Compound	Symmetry	System	Functional	Remark	Result	measured
As2CaMg2(10-11)	#164	-	r²SCAN+rVV10	-	specific surface energy 0.71 J/m2	-
BeCdGe2P4	I-4	-	phonons at Γ and the response to a field (r²SCAN)	-	static dielectric constant used in AMSET 12.1; effective polar phonon frequency in energy units 44 meV	-
skutterudite Ir2Se3Sn3	-	-	DFT (r2SCAN)	-	E_f -0.53 eV atom⁻¹	-
Ga2OSc2Y2	#139	-	Boltzmann equation in r²SCAN	without scattering by electrons; metallic, and in good metals electrons carry most of the heat; the lattice part leaves out scattering by electrons, so may be too high	max/min LTC anisotropy at 300 K (DFT-r2SCAN + BTE) 2.76; κ_lat along the lowest-conductivity axis (T = 300 K, BTE, r²SCAN) 3.91 W m⁻¹ K⁻¹; Tr(κL)/3 (r2SCAN, T = 300 K) 8.5 W m⁻¹ K⁻¹	-
Pd2Se3Sn	#164	-	DFT (r2SCAN)	-	density ρ 7.41 g/cm^3; formation energy with respect to competing phases 52 meV/atom; cohesive energy of the solid 3.55 eV atom⁻¹; total DOS at the Fermi energy 0.74 per eV per atom	-
Cu2GaLa2	#71	-	DFT (r2SCAN)	-	K0 64 GPa	-
InLa3Te6	#11	-	DD-RSH-CAM with spin-orbit coupling	-	calculated band gap 0.94 eV	-
Cd4S2SeTe	#82	-	hybrid DFT (HSE06)	-	calculated band gap 1.64 eV	-
OTi3Zn	#127	-	DFT-PBEsol	-	net magnetic moment μ 0.00 μ_B/atom	-
YCu2O4	C2/c	-	r²SCAN+U	-	cell volume per atom 10.9 Å^3/atom	-
BNi3	#62	-	DFT (r2SCAN)	-	bulk resistivity at room temperature 17.1 μΩ-cm	resistivity = 21 μΩ cm (295 K)
Cu11Mn13O32	#12	-	r²SCAN+U	-	E_f -1.50 eV atom⁻¹	-
Ca4Al6O13	I-43m	(110) surface	DFT (r2SCAN)	may be polar	specific surface energy 1.64 J/m2	-
AlSiS	R-3m	-	r²SCAN+D4	-	elastic shear modulus 26 GPa; Young modulus 64 GPa	-
double perovskite Ca3O6W(10-1)	-	-	DFT (r2SCAN)	-	specific surface energy 1.15 J/m2	-
Ba2InSbSe5	Cmc21	-	an independent-particle absorption spectrum (r²SCAN+rVV10, shifted to HSE06's gap)	-	calculated energy of the absorption threshold above the fundamental gap 0.73 eV; 589 nm birefringence 0.393; index of refraction at 589 nm 3.26	-